Computed values

CdBe2HgSe4 (I-42m); PET-OMat-S (machine-learned potential); Hill shear modulus: 25.92 GPa; aggregate Young's modulus Y (VRH): 67.29 GPa; elastic constant C11: 74.95 GPa; elastic constant C12: 40.58 GPa; elastic constant C13: 45.47 GPa; elastic constant C33: 90.18 GPa
hexagonal Mo2Ga2C (P6_3/mmc, no. 194), +0.8% uniaxial strain along [0001]; WC; mean density of states in a window of roughly ±0.2 eV centred on E_F: 0.414 states/eV per atom
Au3PS4 (P-43m); WC+SOC; mean density of states in a window of roughly ±0.2 eV centred on E_F: 0.175 states/eV per atom
Zr2S2TeSe (Pmc21); HSE06+D3(BJ); calculated direct gap E_g,dir: 0.523 eV
hexagonal Hf6NiGa2 (P-62m, no. 189), -1% uniaxial strain along [0001]; r2SCAN; avg. transverse strain ε_T: 0.261 %
tetragonal CuGa2Te4 (P-42m, no. 111); HSE06; lowest zone-center optical phonon frequency (negative if imaginary): 58.95 cm⁻¹
Ti2Pt6B (Fm-3m); r2SCAN+SOC; magnetization M: 0.30 μB per atom
rhombohedral Pb3Nb2O8 (R-3m, no. 166); WC (remark: doubtful: it includes the strain energy of another functional's geometry); ΔH_f: -1.95 eV atom⁻¹
orthorhombic CrSI (Pmmn, no. 59); HSE06; magnetization M: 1.00 μB per atom
tetragonal Ca3PClBr2 (P4/mmm, no. 123); DD-r2SCANH; calculated direct gap E_g,dir: 3.249 eV
Ba3Au2Zn2P4 (P-3m1), -2% biaxial strain in the (0001) plane; optPBE-vdW; mean density of states in a window of roughly ±0.4 eV centred on E_F: 0.190 states/eV per atom; mean biaxial stress (tension positive): -2.300 GPa
cubic MoMn2Ga (Fm-3m, no. 225); PBEsol; B_0: 249 GPa
rhombohedral CdHg3S2Te2 (R3m, no. 160), +1% uniaxial strain along [1-100]; PBEsol; atomic volume: 29.9 Å³/atom
TiPd3 (I4/mmm); AM05; calculated band gap: 0.00 eV
orthorhombic YSn2 (Cmcm, no. 63); r2SCAN; cell parameter a: 4.405 angstrom; unit-cell parameter b: 16.61 angstrom; c: 4.326 angstrom; mass per unit volume: 6.849 g/cc; avg. NN distance r_NN: 3.069 angstrom; shortest Y–X distance (X in the first shell): 3.156 angstrom [measured: a = 4.398, b = 16.32, c = 4.304 Å (on the paper's own axes)]
CaRhAs (P213); HSE06; mean density of states in a window of roughly ±0.4 eV centred on E_F: 0.226 states/eV per atom
trigonal Cs2LiCoF6 (P-3m1, no. 164); PBE0-1/3; magnetization M: 0.40 μB per atom
In4GaScAs6 (Pmm2); rSCAN; electron effective mass: 0.08 m_e
C4H3FeO4P (Cc); r2SCAN+rVV10; ΔH_f: -0.55 eV atom⁻¹
monoclinic Ca2Ag2Bi2Se3S3 (Pm, no. 6); PBEsol; ΔH_f: -0.84 eV atom⁻¹
tetragonal CrPt2Cd (P4/mmm, no. 123), on the lattice of CrPt2Ag; LDA; mean density of states in a window of roughly ±0.4 eV centred on E_F: 0.758 states/eV per atom; maximum site-projected spin moment: 1.899 μ_B
NbMnGa (P63/mmc); PBEsol+DMFT; largest persistent d-electron local moment in the paramagnet: 2.089 μ_B; largest instantaneous d-shell magnetic moment: 2.733 μ_B
monoclinic LiFeBr2I2 (C2, no. 5), +1.5% biaxial strain in the (001) plane, other dimensions held; HSE06; direction-averaged hole mass m_h (harmonic mean): 3.464 m_e; maximum site-projected spin moment: 3.964 μ_B; strain energy E_s: 0.589 meV per atom; mean biaxial stress (tension positive): 0.158 GPa
monoclinic C5H5FAtN (P2_1/m, no. 11); rVV10 (remark: doubtful); direction-averaged hole mass m_h (harmonic mean): 1.876 m_e